GW (G₀W₀@PBE) run on cubic GeTe (Fm-3m) finished: calculated Eg^dir = 0.314 eV
r2SCAN+D3(BJ) run on GeSSe (P3m1, #156) finished: shear modulus (VRH average) = 25.07 GPa, E_VRH = 62.29 GPa, C11 = 152.7 GPa, C12 = 44.25 GPa, C13 = 11.09 GPa
GGA-PBEsol run on sphalerite (zinc sulphide) finished: atomic volume = 19 A^3/atom; vs experiment: volume = 20.51 Å³/atom (diffraction)
GGA-PBE run on Al4N3F3 (C2), +2% biaxial strain in the (001) plane finished: lattice parameter a = 9.666 Å, unit cell dimension b = 4.729 Å, length of lattice vector c = 5.272 Å, volumetric mass density = 3.343 g/cm^3, average nearest-neighbor distance = 1.892 Å, shortest bond length from Al to its first coordination sphere = 1.866 Å
GGA-PBE run on beta-tin silicon (I4₁/amd, #141), +3% uniaxial strain parallel to [110] (remark: doubtful) finished: strain energy Es = 7.911 meV/atom
PET-OMat-S (machine-learned potential) run on PdCo₃GeSi₃ (R3, #146) finished: softest optical mode frequency at q = 0 (negative if unstable) = 117.4 cm-1
LDA run on Cu₂HgSiTe₄ (Fmm2, #42) finished: atomic volume = 27 A^3/atom
MACE-MPA-0 (machine-learned potential) run on Cd₂AsI (P6̄m2, #187) finished: atomic volume = 29 A^3/atom
r2SCAN+D4 run on Ag₄Cu₃In₃ (Amm2, #38) (remark: doubtful: it includes the strain energy of another functional's geometry) finished: formation enthalpy = 0.1 eV atom⁻¹
GGA-PBE run on inverse spinel magnesium gallate (Imma, #74) (remark: doubtful: the differences between the cells may be largely numerical noise or rounding) finished: electron effective mass m* = 0.26 m_e
r²SCAN run on corundum-type lutetium(III) sulfide finished: atomic volume = 24 A^3/atom
GGA-PBE run on CaZn₃O₄ (Amm2, #38) finished: calculated Eg^dir = 1.236 eV
GGA-PBEsol run on ordered AlP₀.₃₇₅As₀.₆₂₅ (Pm, #6), under uniaxial strain of -3.6% in the [001] direction, other dimensions fixed finished: harmonic mean of the directional hole effective masses = 0.287 m_e, strain energy Es = 13.80 meV/atom, uniaxial stress σ (positive in tension) = -5.607 GPa
r2SCAN+rVV10 run on NiPS3 (C2/m), -1% biaxial strain in the (001) plane finished: lattice parameter a = 5.741 Å, unit cell dimension b = 9.946 Å, length of lattice vector c = 6.639 Å, volumetric mass density = 3.401 g/cm^3, average nearest-neighbor distance = 2.105 Å, shortest bond length from P to its first coordination sphere = 2.023 Å; vs experiment: NiPS3 (C2/m): a = 5.812 Å (on the paper's own axes)
GFN1-xTB (tight binding) run on InGaAlP₃ (P3m1, #156) finished: atomic volume = 23 A^3/atom
PET-OMat-S (machine-learned potential) run on TiNb3C2N2 (R3m) finished: C44 = 141.7 GPa
MACE-MPA-0 (machine-learned potential) run on ordered Sn₀.₅Si₀.₂₅Ge₀.₂₅O₂ (Pmmm, #47) finished: formation enthalpy = -2.0 eV atom⁻¹
vdW-DF-C09 run on oP10-iron tetraboride, biaxial ε∥ = +3%, (010) plane finished: calculated band-gap energy = 0.0 eV; vs experiment: unstrained FeB4 (Pnnm): band gap = 0 eV (a metal, no gap)
optB88-vdW run on A15 Ta₃Au finished: average DOS within approximately ±0.2 eV of the Fermi level = 1.379 states/eV per atom
PET-OMAD-S (machine-learned potential) run on GeSc₂Te₄ (Cmme, #67) finished: K0 = 48 GPa
MACE-MPA-0 (machine-learned potential) run on ordered Ta₀.₂Nb₀.₈C (C2/m, #12) (remark: without LO-TO splitting) finished: highest Γ-point phonon frequency = 649 cm-1
RPBE run on cubic perovskite calcium tin oxide (Pm3̄m, #221), 1.5 GPa finished: electron effective mass m* = 0.23 m_e
GGA-PBEsol run on Sr₂CdGaBi₄ (I4̄m2, #119) finished: average DOS within approximately ±0.2 eV of the Fermi level = 0.301 states/eV per atom
MACE-MPA-0 (machine-learned potential) run on GaAlN2 (P4/mmm) finished: softest optical mode frequency at q = 0 (negative if unstable) = 176.2 cm-1